First-principles data

* Cd1 F6 Pb1 (space group R-3, No. 148), (0001) biaxial strain, ε = +1.5%: DD-RSH-CAM calculated Eg^dir 7.572 eV
* Al1 In1 Ra1 Te4 (space group I222, No. 23), -1.2% uniaxial deformation along [100]: DFT (PBEsol) calculated Eg^dir 1.378 eV
* P1 Si1 (space group P-3m1, No. 164): r²SCANh calculated Eg^dir 2.706 eV; vs experiment: P1 Si1 (Cmc21): band gap 1.71 eV
* Bi2 O2 S1 (space group C2/c, No. 15): vdW-DF2 calculated Eg^dir 1.595 eV
* MgLa2O4 (space group Imma), on the lattice of MgY2O4: HSE06 hybrid DFT calculated Eg^dir 3.684 eV
* Al1 Ga1 O12 W2 Y2 (space group P-3, No. 147): DD-r²SCANH calculated Eg^dir 5.769 eV
* Cl1 I2 Li3 (space group Imm2, No. 44), (001) biaxial strain, ε = -0.75%: AM05 calculated Eg^dir 4.284 eV
* MgGa2GeN4 (space group I-42m), -1.5% uniaxial strain along [001]: RS-DDH calculated Eg^dir 3.717 eV
* Cu2 Si1 Te3 (space group Cmc2_1, No. 36): HISS+SOC calculated Eg^dir 1.405 eV
* P1 Sr1 Zn1 (space group C2/m, No. 12), lattice fixed to that of CaZnP: mBEEF calculated Eg^dir 1.126 eV
* Ra4AsP3H4 (space group R3m): DD-PBE0 calculated Eg^dir 1.897 eV
* Sc2HfO5 (space group C2/c): AM05 calculated Eg^dir 4.164 eV
* Al3 As1 In1 P2 Sb1 (space group Amm2, No. 38): HSE06 hybrid DFT calculated Eg^dir 0.830 eV
* Al2 Cu2 S1 Te3 (space group C2, No. 5): HSE06 hybrid DFT calculated Eg^dir 2.098 eV, hole effective mass mh* harmonically averaged over directions 0.345 mₑ
* chalcopyrite MgSiAs2: HSE06 hybrid DFT calculated Eg^dir 1.841 eV; vs experiment: band gap 1.83 eV
* ordered In0.5Al0.5S (space group C2/c, No. 15), lattice fixed to that of InAlSe2: HSE06 hybrid DFT calculated Eg^dir 2.133 eV
* F6 Fr2 Hf1 (space group P-3m1, No. 164): HSE06 hybrid DFT calculated Eg^dir 8.970 eV, hole effective mass mh* harmonically averaged over directions 3.789 mₑ
* Mg2NBr (space group R-3m): HSE06 hybrid DFT calculated Eg^dir 3.314 eV
* Ir1 N2 (space group P2_1/c, No. 14): GAM (remark: doubtful: the gap is so narrow that the bands may be crossed or inverted) calculated Eg^dir 0.691 eV
* KCu3O2 (space group P2): N12 calculated Eg^dir 1.101 eV
* S1 Se1 Zr1 (space group P3m1, No. 156), 3 GPa: HSE06+D3(BJ) calculated Eg^dir 1.865 eV
* Al3 As1 In1 Sb3 (space group R3m, No. 160): HSE06 hybrid DFT calculated Eg^dir 1.052 eV, hole effective mass mh* harmonically averaged over directions 0.176 mₑ
* In2Ga3P2As3 (space group R3m): HSE06 hybrid DFT calculated Eg^dir 0.889 eV, hole effective mass mh* harmonically averaged over directions 0.180 mₑ
* Ca4 Cl1 I1 N2 (space group R-3m, No. 166): DFT-LDA calculated Eg^dir 2.293 eV
* Ba1 O6 Sr1 Zr2 (space group Imm2, No. 44), lattice fixed to that of BaSrPb2O6: HISS calculated Eg^dir 5.771 eV
* Ag1 As2 Ga3 Te2 (space group P-4m2, No. 115), lattice fixed to that of AgAl3As2Te2: SCAN+rVV10 (remark: doubtful: the gap is so narrow that the bands may be crossed or inverted) calculated Eg^dir 0.034 eV
* 2H delafossite AgAlO2: rSCAN calculated Eg^dir 2.963 eV
* Br1 Cl1 Ge1 (space group C2/m, No. 12), 4 GPa: rVV10 calculated Eg^dir 2.027 eV
* ZnTe (space group P6422), +1.5% uniaxial strain along [0001]: WC calculated Eg^dir 0.578 eV; vs experiment: unstrained ZnTe (zincblende, F-43m): band gap 2.28 eV (300 K)
* Mg2 P3 Sb1 Si2 (space group C2, No. 5), lattice fixed to that of Mg2Si2P3As: HSE06 hybrid DFT calculated Eg^dir 1.435 eV
* Al1 Ga1 P1 Sb1 (space group I2_12_12_1, No. 24): DFT (PBEsol) calculated Eg^dir 0.416 eV
* Na1 P1 Se2 (space group R-3m, No. 166), lattice fixed to that of NaAsSe2: HSE06 hybrid DFT calculated Eg^dir 1.552 eV